Simulation summary

- ordered Ba0.5Sr0.5TiO3 (P4/mmm, no. 123), +1.6% [001] uniaxial strain: AM05 computed Eg (direct) 2.004 eV [expt.: Ba0.5Sr0.5TiO3 (alloy, Pm-3m): smallest direct gap = 3.96 eV (film, optical transmittance)]
- ordered KTa0.5Nb0.5O3 (Pm, no. 6): HSE06@PBE computed bandgap energy 3.8 eV [expt.: KTa0.5Nb0.5O3 (alloy): band gap = 3.6 eV]
- R-phase BiFeO3, P = 5 GPa: GGA-PBE highest spin moment of any atom 3.653 μB [expt.: BiFeO3 (R3c) at ambient pressure: ordered moment = 3.75 μB (for Fe)]
- CaSb2O6 (P-31m, no. 162), same cell size and shape as PbSb2O6: GGA-PBE computed bandgap energy 1.9 eV [expt.: unstrained CaSb2O6 (P-31m): band gap = 5.0 eV (powder, optical)]
- ordered RbCaAs0.5Sb0.5 (P4mm, no. 99): GGA-PBEsol frequency of the lowest Γ-point optical mode (negative values denote imaginary frequencies) 41.61 cm⁻¹, orientationally averaged electronic relative permittivity εr,∞ 6.154, zero-frequency electronic refractive index (directional average) 2.481
- ordered Nb0.25Ta0.75Si (Pmmm, no. 47), P = 20 GPa: PET-OMAD-S (machine-learned potential) atomic volume 14 A^3/atom
- Cs2PtAuO6 (Fm-3m, no. 225), P = 15 GPa: GGA-PBE computed bandgap energy 0.0 eV
- Ba2SrZr3O9 (Cmmm, no. 65): GGA-PBEsol crystallographic density Dx 5.992 g/cc, mean distance to the closest neighbouring atom 2.245 Å, lattice parameter along the a axis 5.888 Å, lattice parameter b 17.64 Å, lattice parameter c 4.161 Å, mean bond length between the Zr site and its 6 nearest neighbours 2.081 Å
- ScB2N3 (Fmm2, no. 42): rVV10 atomic volume 10 A^3/atom
- Pb2ZnO3 (Immm): GGA-PBEsol hole conductivity effective mass (directional harmonic mean) 0.260 m0
- InB5N3P3 (Amm2, no. 38): r²SCAN+D3(BJ) atomic volume 14 A^3/atom
- Pb2ScNbO6 (P4/mmm, no. 123): GGA-PBE (remark: doubtful) electron effective mass 0.45 m0